Computed values

intermetallic W6GaAl (Pm-3, cubic) was studied in MACE-MPA-0 (machine-learned potential), where its volume equals 15.5 Å³ per atom. MoPbS4 (Cmmm) was studied in GGA-PBEsol, where its energy of formation equals -0.19 eV per atom. Within GGA-PBEsol, GST-124 (R-3m, rhombohedral) (-1% biaxial strain in the (0001) plane) is found to have a lattice constant a of 4.204 Å, a lattice constant c of 39.27 Å, a density of 6.851 g/cm³, a mean distance to the nearest neighbour of 2.974 Å, a shortest distance from Te to its first shell of neighbours of 2.921 Å and a longest distance from Te to its first shell of neighbours of 3.241 Å. In experiments on unstrained GeSb2Te4 (stable, layered, R-3m), the density is 6.467 g/cm³ (calculated from lattice parameters). In experiments on unstrained GeSb2Te4 (trigonal, R-3m), a = 4.25, c = 41 Å. half-Heusler HfPdSn was studied in GW (G0W0@PBE), where its calculated smallest direct gap equals 1.863 eV. Sr2HfZrO6 (strontium hafnium zirconium oxide) (Pmm2, orthorhombic) was studied in GGA-PBE, where its mean electron mass equals 0.58 electron masses. Within GGA-PBEsol, FeMn2CSn (P4/mmm, tetragonal) is found to have a density of states within about 0.2 eV of the Fermi level of 0.961 states/eV per atom, a spin polarisation near the Fermi level of -16.43 % and a largest spin moment on one atom of 1.240 μB. Within GGA-PBEsol, Nb7Co6 μ phase is found to have a lattice constant a of 4.917 Å, a lattice constant c of 25.78 Å, a density of 9.267 g/cm³ and a mean distance to the nearest neighbour of 2.516 Å. HfWO5 (hafnium tungsten oxide) (I4mm, tetragonal) was studied in r²SCAN (remark: doubtful), where its hole mass (harmonic mean over directions) equals 1.615 m_e. Within WC, L21 Rh2CuSn (+2.4% biaxial strain in the (001) plane) is found to have a density of states within about 0.2 eV of the Fermi level of 0.393 states/eV per atom and a mean Fermi velocity of 5.172 10⁵ m/s. Within GGA-PBE, YSc2N3 (yttrium scandium nitride) (Immm, orthorhombic) (remark: without LO-TO splitting) is found to have a top optical phonon of 534 cm⁻¹. CsSnClI2 (Pmmm, orthorhombic) was studied in GGA-PBE, where its calculated smallest direct gap equals 1.801 eV. Within SevenNet-0 (machine-learned potential), AgDyO2 (silver dysprosium oxide) (I4_1/amd, tetragonal) (remark: without LO-TO splitting) is found to have a top optical phonon of 400 cm⁻¹. CsRbCl2 (P4/mmm) (+1% biaxial strain in the (001) plane) was studied in GGA-PBE, where its calculated smallest direct gap equals 4.805 eV. hexagonal close-packed elemental potassium was studied in MACE-MPA-0 (machine-learned potential), where its shear modulus (Hill average) equals 0.89 GPa, its Young's modulus (Hill average) equals 2.39 GPa, its elastic constant C11 equals 3.81 GPa, its elastic constant C12 equals 2.19 GPa, its elastic constant C13 equals 1.79 GPa and its elastic constant C33 equals 4.57 GPa. As measured, K (Im-3m) has a Young's modulus of 3.4 GPa. As measured, K (phase not stated) has a shear modulus of 1.3 GPa (90 K, low reliability). Within LDA, Cd3Zn2S5 (cadmium zinc sulfide) (R3m, rhombohedral) (+2% uniaxial strain along [11-20]) is found to have a calculated band gap of 0.83 eV. Within GGA-PBE, Ni2PI (Cm, monoclinic) is found to have a volume of 18.3 Å³ per atom. Fe4AsP (P4mm, tetragonal) was studied in GGA-PBEsol, where its density of states within about 0.4 eV of the Fermi level equals 0.998 states/eV per atom and its largest spin moment on one atom equals 1.917 μB. Within GGA-PBEsol, SnGeTe2 (Cm, monoclinic) (+1.5% biaxial strain in the (001) plane) is found to have a calculated smallest direct gap of 0.214 eV. BaSrCaMgSi2O8 (P3m1, trigonal) (+3% uniaxial strain along [0001], other dimensions held) was studied in GGA-PBE (remark: doubtful), where its hole mass (harmonic mean over directions) equals 2.931 m_e. Sr2ZrRuO6 (strontium zirconium ruthenium oxide) (I4/m, tetragonal) (+2.4% uniaxial strain along [001]) was studied in GGA-PBEsol, where its density of states within about 0.2 eV of the Fermi level equals 0.267 states/eV per atom, its spin polarisation near the Fermi level equals -95.30 %, its largest spin moment on one atom equals 1.058 μB, its energy relative to the unstrained cell equals 6.702 meV/atom and its uniaxial stress, positive in tension equals 6.712 GPa. intermetallic Ti12Cd2TlSn (P-6m2, hexagonal) was studied in MACE-MPA-0 (machine-learned potential), where its elastic constant C44 equals 32.99 GPa. BeSO4 (I-4) (-1% uniaxial strain along [110]) was studied in GGA-PBEsol, where its volume equals 11.8 Å³ per atom. When unstrained BeSO4 (I-4) is measured, the volume is 11.59 Å³/atom (diffraction). KCrGeO4 (P2_13, cubic) was studied in r²SCAN, where its net moment equals 0.43 μB per atom. Within CHGNet 0.3.0+D3(BJ) (machine-learned potential), Ca2TiSnO6 (calcium titanium tin oxide) (P4/mmm, tetragonal) is found to have a volume of 12.4 Å³ per atom.